Crystal & Symmetry & System & expt. & Method & Remark & Formation energy [eV/atom] \\
\hline
ordered Sc$_{0.5}$Ga$_{0.5}$N & Pmmn & - & - & PBE & - & -0.9 \\
ordered TiSe$_{1.5}$Te$_{0.5}$ & P3m1 & - & - & PBE+D3(BJ) & - & -0.9 \\
orthorhombic Ag$_{3}$Sn & - & - & formation enthalpy -18.8 kJ/mol (extrapolated from measurements at 327 to 427 K, at 298 K, by electromotive force measurements) & PBEsol & - & -0.1 \\
Re2Mo2S5Se3 & Pm & - & - & PET-OMat-S (machine-learned potential) & doubtful: it includes the strain energy of another functional's geometry & -0.5 \\
PtPdSi2 & Pmc21 & - & - & RPBE & doubtful: it includes the strain energy of another functional's geometry & -0.5 \\
In$_{4}$GaAlN$_{6}$ & Cm & - & - & MACE-MPA-0 (machine-learned potential) & - & -0.3 \\
orthorhombic PbCl$_{2}$ & - & - & formation enthalpy -359.6 kJ/mol (PbCl2 structure) & PBEsol & - & -1.2 \\
AlB$_{3}$N$_{2}$P$_{2}$ & Cm & - & - & PBEsol+D3 & doubtful: it includes the strain energy of another functional's geometry & -0.4 \\
1T-PtSSe & - & - & - & rev-vdW-DF2 & - & -0.4 \\
Mo$_{2}$Pt$_{3}$Au$_{3}$ & P4mm & - & - & PET-MAD-S 1.6 (machine-learned potential) & - & 0.2 \\
VSiC$_{2}$ & P3m1 & - & - & PBEsol & - & 0.1 \\
SnGeSb4Se8 & Cm & - & - & LDA & doubtful: it includes the strain energy of another functional's geometry & -0.3 \\
RbHg4As3 & P4/mmm & - & - & PBE & - & 0.0 \\
VSnSe$_{4}$ & P2/m & two-dimensional structure, 1L & - & PBE+D3(BJ) & - & -0.3 \\
Ba$_{2}$MgInSiGe & Cm & - & - & r2SCAN & - & -0.5 \\
rhombohedral Al$_{4}$C$_{3}$ & - & - & formation enthalpy -49.5 kcal/mol (rhombohedral) & BLYP & doubtful: it includes the strain energy of another functional's geometry & -0.4 \\
PtNiGe$_{2}$ & P2$_{1}$/m & - & - & PBE & doubtful: it includes the strain energy of another functional's geometry & -0.4 \\
Ge3Si2C & Imm2 & - & - & LDA & - & 0.2 \\
PdAl$_{2}$ & Fm$\bar{3}$m & - & - & LDA & doubtful: it includes the strain energy of another functional's geometry & -0.6 \\
Y3ScCu4 & Im-3m & - & - & PBE & - & -0.2 \\
ordered In$_{0.5}$Ga$_{0.5}$Sb & P3m1 & - & - & PBEsol & - & -0.1 \\
Lu2Al2GeSi & Imm2 & - & - & MACE-MPA-0 (machine-learned potential) & - & -0.5 \\
VGe$_{2}$As & R3m & two-dimensional structure, 1L & - & rev-vdW-DF2 & - & 0.2 \\
Au$_{4}$N$_{3}$F$_{3}$ & C2 & - & - & PET-MAD-S 1.6 (machine-learned potential) & - & 0.3 \\
SnSi$_{5}$ & Imm2 & - & - & PET-OMat-S (machine-learned potential) & - & 0.1 \\
CoRuCu$_{2}$Al$_{8}$ & I4/mmm & - & - & TPSS & doubtful: it includes the strain energy of another functional's geometry & -0.2 \\
RuIr & C2/m & - & - & r2SCAN & doubtful: it includes the strain energy of another functional's geometry & 0.0 \\
Pb$_{3}$Si$_{2}$C & I$\bar{4}$m2 & - & - & LDA & - & 0.9 \\
Zr3PtSe8 & - & sheet & - & PET-MAD-S 1.6 (machine-learned potential) & - & -1.2 \\
HfVSe$_{4}$ & C2/m & - & - & PBE & doubtful: it includes the strain energy of another functional's geometry & -1.0 \\
Zr$_{2}$AlSb & Pmn2$_{1}$ & - & - & PBEsol & - & -0.6 \\
WSiGe & Pmmn & - & - & revPBE & doubtful: it includes the strain energy of another functional's geometry & 0.0 \\